1. Ta4W3Mo4 in C2/m, neutral Ta-on-Mo antisite (next to 3 Mo, 2 Ta and 3 W), 44-atom cell, from the pure elements: rev-vdW-DF2 (remark: doubtful: it includes the strain energy of another functional's geometry) formation energy E_f -0.1 eV
2. Bi₂STeI₂, ultrathin sheet: HSEsol theoretical maximum bandgap in the neighbourhood of the Fermi energy 1.964 eV, theoretical E_gap (HOMO-LUMO) 1.964 eV
3. PdF₄ in Cmce, ultrathin sheet, 1 ML: rVV10 energy of cleavage 0.3 J/m^2
4. In8Te2Se3S3, neutral Te vacancy (site 2 of 2) in a sheet, 32-atom cell: HSE06 (remark: doubtful) ionisation energy 5.8 eV
5. In₆PAs₄Sb in P3m1, magnesium incorporated on the indium sublattice (site 4 of 6), substituted fraction x = 1/18: r²SCAN a-axis length 4.332 Å, c lattice constant 21.35 Å, ⟨d_NN⟩ (dopant site, 4-fold coordination) 2.650 Å, relative change in volume per atom -0.721 %
6. V₃Al in Pm3̄n, tin incorporated on the aluminum sublattice, substituted fraction x = 1/8: r²SCAN substitution energy 0.2 eV
7. Zn₂SiO₄ in I4̄2d: r²SCAN a-axis length 7.021 Å, c lattice constant 6.454 Å; vs expt.: a = 7.007, c = 6.464 Å (diffraction structure refinement)
8. LaYbO3 in Pnma, (100) surface, 9.0 Å film: MACE-MPA-0 (machine-learned potential) surface energy γ 0.7 J/m^2
9. TiZrTaSe₆ in R3, ultrathin sheet, 1 ML: HSE06+D3(BJ) work function 5.0 eV
10. CaBiTeSeBr in C2/m: PBEsol V/N 33 Å³ per atom
11. Ta₂Sn in I4/mmm, (001) surface, 9.0-Å-thick slab: PBEsol work function 4.1 eV
12. SrAlVO₅ in C2/c, neutral vanadium vacancy, calculated in a cell of 32 atoms: HSE06 mean outward displacement of first-shell atoms from the defect site 0.577 Å, displacement d_max of the most displaced host atom 1.068 Å